First-principles data

Li2CdGeS3Se (Cm) by r²SCAN => bulk modulus K 43 GPa
SeO3 (R-3c, No. 167) by PBEsol => bulk modulus K 124 GPa
Ti3Rh4Ni intermetallic (P4/mmm, No. 123) by PET-OMat-S (machine-learned potential) => bulk modulus K 188 GPa
TaPt2Ni (I4/mmm) by r²SCAN => bulk modulus K 276 GPa
CrCu2 intermetallic (I4/mmm, No. 139) by r²SCAN (remark: not the ground state; doubtful) => bulk modulus K 199 GPa
Zr3ReAl3Si2 (P-62m) by PBEsol => bulk modulus K 142 GPa
HfCr4Ga3 intermetallic (P4/mmm, No. 123) by PBEsol => bulk modulus K 134 GPa
SnSi8C (R3m, No. 160) by PET-MAD-S 1.6 (machine-learned potential) => bulk modulus K 88 GPa
indium gallium aluminum arsenide InGa2Al3As6 (P3m1, No. 156), fixed InGa2Al3P6 cell by PET-OMat-S (machine-learned potential) => bulk modulus K 103 GPa
Nb3TiB2Sn2 (P3m1, No. 156), fixed Nb3TiC2Sn2 cell by r²SCAN => bulk modulus K 179 GPa
Hg5ZnS2Te4 (P3m1, No. 156), fixed CdHg5S2Te4 cell by PBEsol => bulk modulus K 39 GPa
ZnAu2SiSe2Te2 (C2, No. 5) by r²SCAN => bulk modulus K 39 GPa
lanthanum rhodium hydride LaRhH6 (R-3m, No. 166) by r²SCAN => bulk modulus K 70 GPa
SeO2 (Fm-3m, No. 225) by rev-vdW-DF2 => bulk modulus K 173 GPa
Zn3GeO4 (P1, No. 1) by SevenNet-0 (machine-learned potential) => bulk modulus K 64 GPa
RhSrO6Br (P312, No. 149) by PBEsol => bulk modulus K 100 GPa
Mn5Au3 intermetallic (P4/mmm, No. 123) by PBEsol (remark: not the ground state) => bulk modulus K 139 GPa
Mg3Y3Au2Cu intermetallic (P-62m, No. 189) by PET-OMat-S (machine-learned potential) => bulk modulus K 63 GPa
titanium phosphide TiP4 (Cmmm, No. 65) by HSE06+D3(BJ) => bulk modulus K 128 GPa
Mn2AlZn (P4/mmm) by SevenNet-0 (machine-learned potential) => bulk modulus K 96 GPa
Fe9Co2Pd (P4/mmm) by LDA => bulk modulus K 227 GPa
strontium scandium indium telluride Sr2ScInTe4 (P2/m, No. 10) by PBEsol => bulk modulus K 38 GPa
MgGe2 (I4/mmm) by LDA => bulk modulus K 59 GPa
Cu2Ag6In (Immm) by PBEsol => bulk modulus K 119 GPa
MoPd4 intermetallic (R-3m, No. 166) by HSE06 => bulk modulus K 200 GPa
Ga3Ba3Si2SbO14 (P321, No. 150) by MACE-MPA-0+D3(BJ) (machine-learned potential) => bulk modulus K 96 GPa
In4Au4PdNi3Pt4 (I4mm, No. 107) by PET-OMat-S (machine-learned potential) => bulk modulus K 145 GPa
hafnium platinum silicide Hf2PtSi2 (Immm, No. 71) by PET-OMat-S (machine-learned potential) => bulk modulus K 162 GPa
V5Pt (C2/m) by PBEsol => bulk modulus K 225 GPa
Au4Cu3Li intermetallic (I4/mmm, No. 139) by HSE06 => bulk modulus K 119 GPa
Sc2RuCu (Fm-3m) by PBEsol => bulk modulus K 128 GPa
rhombohedral KNbO3 (R3m) by HSE06 => bulk modulus K 115 GPa; vs experimental value: KNbO3 (Amm2): bulk modulus 142 GPa (high-pressure X-ray diffraction)